Crystal & Space group & System & Functional & Remark & Result & experimental value \\
\hline
alpha-quartz SiO2 & P3121, no. 152 & - & Vashishta (force field) & - & incompressibility 38 GPa & bulk modulus = 36.5 GPa (quartz) \\
TaZr3N4 & R-3m, no. 166 & - & PET-OMat-S (machine-learned potential) & without LO-TO splitting & highest optical phonon frequency at Γ 513 cm^-1 & - \\
SnBiSbTe4 & - & nanosheet, uniaxial strain of +3% in the sheet plane, transverse to the shortest primitive vector, no Poisson relaxation & DFT-PBEsol & - & directional harmonic mean hole mass ⟨1/mh*⟩⁻¹ 0.401 m₀ & - \\
YSc3AlN5 & Cm & - & DFT-PBEsol & - & d_min(N–first shell) 2.049 Å & - \\
TaNbMo2Ni12 & Pmm2, no. 25 & under biaxial strain of -1.5% in the (001) plane & DFT-PBEsol & - & density of states N(E) averaged over approximately EF ± 0.4 eV 0.661 states/eV per atom & - \\
YbMn2Sb2 & P-3m1, no. 164 & under biaxial strain of -2% in the (0001) plane & SevenNet-l3i5 (machine-learned potential) & - & strain-induced change in total energy 2.298 meV/atom; mean in-plane normal stress in the tension-positive convention -0.698 GPa & - \\
W3Re & Immm & - & DFT-PBEsol & - & ΔHf 0.05 eV atom⁻¹ & - \\
Ti2NbN3 & I4/mmm & +1.2% biaxial strain in the (001) plane & DFT-PBE & - & density of states N(E) averaged over approximately EF ± 0.2 eV 0.441 states/eV per atom & - \\
MoTe2 & - & nanosheet & PBE0@PBE & - & calculated Eg (direct) 2.317 eV & - \\
Pb3HfSn2O9 & Cmmm & - & DFT-PBE & doubtful & directional harmonic mean hole mass ⟨1/mh*⟩⁻¹ 1.609 m₀ & - \\
TiV4Si3 & I4/mcm, no. 140 & under biaxial strain of -2.4% in the (001) plane & DFT-PBE & - & cell volume per atom 13.0 Å³/atom & - \\
TaHf2N3 & P-6m2 & - & DFT-PBEsol & - & ΔHf -1.47 eV atom⁻¹ & - \\
WReS2Se2 & P3m1, no. 156 & - & DFT-PBE & - & density of states N(E) averaged over approximately EF ± 0.2 eV 0.480 states/eV per atom & - \\
LaLi2InO4 & C2/m, no. 12 & at a pressure of 10 GPa & DFT-PBE & - & calculated band gap Eg 2.44 eV & - \\
CoPd & P-6m2, no. 187 & uniaxial [11-20] strain of -2.4% & PET-OMat-S (machine-learned potential) & - & strain-induced change in total energy 5.417 meV/atom; σ (uniaxial, tension positive) -5.460 GPa & - \\
ZrTiGe2 & P-6m2 & started as P-6m2 & DFT-PBE & - & ΔHf -0.61 eV atom⁻¹ & - \\
ordered Sn0.25Ge0.75S & Pm, no. 6 & - & r2SCAN+rVV10 & doubtful: it includes the strain energy of another functional's geometry & ΔHf -0.37 eV atom⁻¹ & - \\
G-phase Ta6Co16Ge7 & - & - & DFT-PBE & - & lattice parameter a 11.36 Å & a = 11.42 Å (Mg6Cu16Si7 type) \\
SnGeSi2O8 & Cmmm, no. 65 & at a pressure of 15 GPa & DFT-PBEsol & - & lattice parameter a 6.030 Å; lattice parameter b 6.162 Å; c-axis length 5.684 Å; theoretical density 5.905 g/cm³; mean nearest-neighbour distance 1.793 Å; d_min(O–first shell) 1.739 Å & - \\
GaP & R-3m & - & DFT-PBEsol & - & cell volume per atom 20.5 Å³/atom & GaP (F-43m): volume = 20.24 Å³/atom (diffraction) \\
B2 FeAl & - & - & EAM (force field) & without LO-TO splitting & highest optical phonon frequency at Γ 268 cm^-1 & - \\
matlockite-type SrFCl & P4/nmm, no. 129 & - & PBE+D3(BJ) & - & calculated band gap Eg 6.06 eV & - \\
CsInOS & Pmm2 & at 1.5 GPa & HSE06@PBE & - & calculated Eg (direct) 1.525 eV & - \\
ordered Ni2Ge0.5Si0.5 & Pmn21, no. 31 & - & DFT-PBEsol & - & ΔHf -0.48 eV atom⁻¹ & - \\